DFT results

formula & symmetry & case & theory & calculated E_gap [eV] & experiment \\
\hline
cuprite (Cu2O) & - & - & HSE06+D3(BJ) & 2.11 & band gap 2.0 eV (bulk) \\
ZrSi3O8 & C222 & - & GGA-PBE & 4.37 & - \\
GaAlO3 & Cm & - & HSE06@PBE & 4.97 & GaAlO3 (alloy, R-3c): band gap 6.45 eV (film, XPS energy-loss onset) \\
tetragonal Mo4Cu4NaK3N8 & I-4m2 & under 6 GPa & DFT-LDA & 0.00 & - \\
Sn3SiGe4 & P3m1 & - & PBE+D3(BJ) & 0.00 & - \\
Ga2SeS & - & sheet & HSE06@PBE & 3.17 & - \\
In3GaP4 & P-43m & - & PBE0 & 2.45 & In0.75Ga0.25P (P63mc): band gap 1.6 eV (nanostructure, 10 K, photoluminescence assigned to band-to-band emission) \\
tetragonal Zn2NiMn & P4/mmm & - & GGA-PBE & 0.00 & - \\
beta-NaS & P63/mmc & +2% (0001) biaxial strain & GGA-PBE & 1.30 & - \\
trigonal AlGaInP3 & P3m1 & +3% shear, axes [0001] and [11-20] & r²SCAN & 1.49 & - \\
orthorhombic LaOH & Fddd & under 6 GPa & HSE & 3.14 & - \\
MoSSe & - & ultrathin sheet & HSE06@PBE & 2.02 & - \\
trigonal SiGe & P3m1 & -0.8% (0001) biaxial strain & PBEsol0 & 1.50 & Si0.5Ge0.5 (alloy, amorphous): optical gap 1.43 eV (film, hydrogenated a-Si,Ge:H, about 50 at.% Ge, magnetron sputtered, Tauc plot) \\
orthorhombic RuSrO3 & Cmcm & under 5 GPa & GGA-PBE & 0.00 & RuSrO3 (Pnma) at ambient pressure: band gap 0 eV (a metal, no gap) \\
Cd8Se3Te5 & Pm & -2.4% uniaxial strain along [010] & r²SCAN & 0.63 & - \\
HfTiCSi & R3m & +4.5% biaxial strain in the (0001) plane & SCAN & 0.00 & - \\
SiC7 & P-43m & +2% biaxial strain in the (001) plane, other dimensions held & GGA-PBE & 2.30 & - \\
monoclinic BiMn2CuSe4 & Cm & +1% axial strain in the [010] direction & GGA-PBEsol & 0.34 & - \\
cubic PtMg2Li & Fm-3m & -1% (111) biaxial strain & DFT-LDA & 0.00 & - \\
orthorhombic GeSiO4 & Cmmm & - & PBE+D3(BJ) & 2.60 & - \\
tetragonal PbTiSr2O6 & P4/mmm & - & GGA-PBE & 0.19 & - \\
BiTiAl2O6 & R3 & - & HSE & 0.00 & - \\
Sn2S3Se & P3m1 & +0.5% biaxial strain in the (0001) plane & PBE0@PBE & 2.04 & - \\
Zr3Si3N8 & R3 & -3% biaxial strain in the (0001) plane & HSE06@PBE & 4.02 & - \\
orthorhombic IrMo3 & Pmm2 & in the Ru3Ir lattice & LAK & 0.00 & unstrained IrMo3 (Pm-3n): band gap 0 eV (a metal, no gap) \\
trigonal In3Ag2Au3Pd4 & P-3m1 & under 6 GPa & DFT-LDA & 0.00 & - \\
cubic GaAs & - & in the AlAs lattice & GW (G₀W₀@LDA) & 0.91 & unstrained GaAs (sphalerite, F-43m): band gap 1.43 eV (at Γ) \\
cubic diamond (C) & - & +1% (001) biaxial strain, out-of-plane dimension fixed & GW (G₀W₀@PBE) & 5.27 & unstrained C (diamond, Fd-3m): band gap 5.5 eV (bulk) \\
cubic K2SeBr6 & Fm-3m & +1% axial strain in the [111] direction & HSE06@PBE & 2.44 & - \\
SrAl2HfO6 & Imm2 & - & HSE06@PBE & 5.94 & - \\
orthorhombic AlGaInAs3 & Imm2 & - & HSE06@PBE & 1.25 & - \\
Sb4SeTe5 & P1 & +1% biaxial strain in the (010) plane, other dimensions held & HSE & 0.43 & - \\